Computed values

wurtzite gallium antimonide [No. 186], optimized starting from the Cmc2_1 phase by PBE -> energy relative to the Pm-3m structure -281.8 meV/atom
RhCo2Pt3 [P4/mmm], +1% uniaxial strain along [100], other dimensions held by PBE -> calculated band gap 0.0 eV
HfSnGe2O8 [No. 82], +0.8% axial strain in the [001] direction by PBEsol -> mean electron mass 0.28 m_e
half-Heusler zirconium nickel tin [No. 216] by GW (G0W0 from PBE) -> calculated smallest direct gap 1.629 eV; vs experimental value: smallest direct gap 1.0 eV (half-Heusler, single crystal, optical reflectivity with Kramers-Kronig analysis)